Simulation summary

As measured, AgInSe2 (I-42d) has a formation enthalpy of -241.8 kJ/mol. chalcopyrite AISe [I-42d, tetragonal] was studied in vdW-DF3-opt2, where its ΔEf equals -0.35 eV per atom. In experiments on Bi2Ge3O9 (P63/m), the volume is 14.86 Å³/atom (diffraction). Within r2SCAN+D4, Bi2Ge3O9 [P6_3/m, hexagonal] is found to have a mean atomic volume of 14.8 Å3/atom.